Simulation summary

Compound	Space group	System	Method	Result	experiment
Ta2Mo4C3N3	Pmm2, orthorhombic	-	r²SCAN	V/N 10.4 Å3/atom	-
MgBeSe2	I-42d, tetragonal	-	HSE06	HSE06 BTE lattice thermal conductivity κ_L in the best-conducting direction at room temperature 20.08 W/m·K	-
Ta4GaC4	I4/m	-	PBEsol	V/N 12.1 Å3/atom	-
Cu2BeO2	I4/mmm, tetragonal	-	r2SCAN+U	net magnetic moment μ 0.00 μB/atom	-
half-Heusler LuNiSb	-	-	strained cells' stresses (r2SCAN)	longitudinal (P-wave) modulus fed into AMSET 197 GPa	-
CuSeS	P213	-	r2SCAN+rVV10	elastic shear modulus 35 GPa; E-modulus 93 GPa	-
Mg2AgBi2	C2/m, monoclinic	-	r2SCAN+rVV10	ΔE_f -0.03 eV atom⁻¹	-
TaW3	Fm-3m, cubic	-	G0W0@r2SCAN	G0W0 quasiparticle lifetime of electrons 2 eV above the Fermi level 21.0 fs; single-shot GW inelastic MFP of excited electrons at 2 eV 16.9 nm; single-shot GW inelastic MFP of excited electrons at 5 eV 1.3 nm; hot-hole lifetime at 2 eV (G0W0) 10.2 fs; inelastic mean free path (IMFP) of 2 eV holes from G₀W₀ 4.5 nm	-
(0001)-oriented ordered TiSe0.5S1.5 surface	P-3m1, trigonal	-	r2SCAN+rVV10	surface energy γ 0.18 J m⁻²	-
(11-1)-oriented Y2B5 surface	P2_1/c, monoclinic	-	r²SCAN	surface energy γ 1.65 J m⁻²	-
CuCl2	Pnnm, orthorhombic	-	r2SCAN+rVV10	site magnetic moment (max.) 0.57 μB; magnetization 0.00 T; FM stabilisation energy against the most favourable competing order -3 meV per magnetic atom	CuCl2 (monoclinic layered, C2/m): ordered moment = 0.5 μB (for Cu, 2 K, neutron powder diffraction)
Sc2In8O11	I4/m, tetragonal	-	r²SCAN	B_0 96 GPa	-
Ga2Si2O7	C2/c, monoclinic	temperature: 300	r²SCAN	mean κ_lat at room temperature with no phonon–isotope scattering (r2SCAN phonon BTE) 12.78 W/m·K; r2SCAN BTE 4ph share of heat-carrying phonon scattering at room temperature 8.5 %; κ-weighted median phonon MFP (r2SCAN, BTE, 300 K) 109.9 nm	-
Li2Ge2S5	Pmm2, orthorhombic	-	r2SCAN+D4	net magnetic moment μ 0.00 μB/atom	-
Cu2CdP8	P-1	-	r2SCAN+rVV10	B_0 79 GPa	-
B22P3SeS3	P-3m1, trigonal	-	r²SCAN	ΔE_f -0.34 eV atom⁻¹	-